DFT results

compound & space group & case & measured & method & result \\
\hline
MgSc3Ti9N14 & R3 & - & - & DFT-r2SCAN & average volume per atom 10.2 Å³/atom \\
TiHfSi$_{2}$Te$_{2}$ & #99 & spin-orbit: if heavy & - & the bands' velocities (r2SCAN, with PBEsol's spin-orbit correction) & r²SCAN intraband plasma frequency with spin-orbit coupling correction, if any 3.07 eV \\
MgPdS2 & C2/m & gap: HSE06, wavelength: 193, period: 100, width: 30, height: 150 & - & r2SCAN with the gap of HSE06, with independent particles & index of refraction of the film at 193 nm 2.14; film extinction coefficient at 193 nm 1.46 \\
CrNb2O6 & P42/mnm & - & - & DFT-r2SCAN & magnetization M 0.00 μ_B/atom \\
SnAl$_{3}$CsSb$_{2}$ & #40 & - & - & DFT-r2SCAN & bulk elastic modulus 40 GPa \\
Sb8Se9S3 & P-1 & (001) surface & - & r2SCAN+rVV10 & surface energy 0.21 J m⁻² \\
SnBr2 & P-3m1 & - & SnBr2 (Pnma): density = 4.92 g/cm³, cohesive energy = 2.71 eV per atom (heats of formation) & DFT-r2SCAN & volumetric mass density 4.29 g/cc; energy above the lowest-energy combination of other phases 39 meV per atom; atomisation energy per atom 2.77 eV per atom \\
Hf4Ta3Mo4Os & P4/mmm & - & - & DFT-r2SCAN & E$_{f}$ -0.15 eV per atom \\
K2Na2BeP2 & R-3m & - & - & DFT-r2SCAN & volumetric mass density 1.66 g/cc; energy above the lowest-energy combination of other phases 27 meV per atom; atomisation energy per atom 2.56 eV per atom \\
Fe$_{2}$Li$_{4}$TeO$_{8}$ & #55 & - & - & r2SCAN+U & magnetization M 0.00 μ_B/atom \\
Ca2CdSb2 & Pnma & - & - & HSE06+D3 & magnetization M 0.00 μ_B/atom \\
WOF4 & I4 & (130) surface & - & r2SCAN+rVV10 & surface energy 0.17 J m⁻² \\
SnS & #198 & - & SnS (Pnma): volume = 24.31 Å³/atom (diffraction) & r2SCAN+rVV10 & average volume per atom 26.0 Å³/atom \\
Sc5SiTe5 & C2/m & - & - & the Boltzmann equation for a metal (r2SCAN, scaled by Ziman's formula, with PBEsol's spin-orbit correction) & phonon-limited resistivity at 77 K from the Ziman formula (r2SCAN, including any spin-orbit correction) 5.70 μΩ-cm \\
GaS & #10 & - & GaS (P63/mmc): formation enthalpy = -209.2 kJ/mol (298.15 K) & DFT-r2SCAN & E$_{f}$ -0.74 eV per atom \\
TiHf$_{3}$Pb$_{4}$O$_{12}$ & #146 & - & - & r2SCAN with the gap of HSE06, with independent particles & n$_{max}$ at 532 nm 2.46 \\